Computed values

intermetallic Pt2AgAuGa4 [Pm] was studied in DFT-PBEsol, where its volume equals 16.4 Å³/atom. Within DFT-r2SCAN, the lanthanum hafnium oxide La2HfO2 [I4/mmm] is found to have a volume of 25.6 Å³/atom. SrHOCl [P63mc] ((11-20) in-plane biaxial strain of +1.5%) was studied in DFT-HSE06, where its volume equals 19.2 Å³/atom. intermetallic Mg2Ga [P-62m] was studied in DFT-r2SCAN, where its volume equals 19.5 Å³/atom. Measurements on Mg2Ga (P-62c) find a volume of 20.15 Å³/atom (diffraction). Within Stillinger-Weber (force field), CdZn3S3Se [Amm2] is found to have a volume of 21.8 Å³/atom. Within EAM (force field), intermetallic MoAg7 [I4/mmm] (remark: not the ground state) is found to have a volume of 17.1 Å³/atom. C10Br8 [P21/c] was studied in rVV10 (remark: doubtful: it relaxed to a cell whose proportions differ from the given one's by over 8%), where its volume equals 20.6 Å³/atom. Experimentally, C10Br8 (Pbcn) has a volume of 20.44 Å³/atom (100 K, diffraction). Within DFT-r2SCAN, LuZrSbO6 [P312] is found to have a volume of 13.0 Å³/atom. Within r2SCAN+D3(BJ), KOsOCl4 [C2/m] (uniaxial [010] strain of -1.6%) is found to have a volume of 21.9 Å³/atom. Within DFT-PBEsol, intermetallic Ru9Pt [P-6m2] is found to have a volume of 13.5 Å³/atom. Within PET-OMat-S (machine-learned potential), UBiTe [P4/nmm] (+1% biaxial strain in the (001) plane) is found to have a volume of 30.4 Å³/atom. Within SOGGA11, delafossite AgAlO2 [R-3m] is found to have a volume of 11.2 Å³/atom. Experiment gives AgAlO2 (P63/mmc) a volume of 11.09 Å³/atom (diffraction).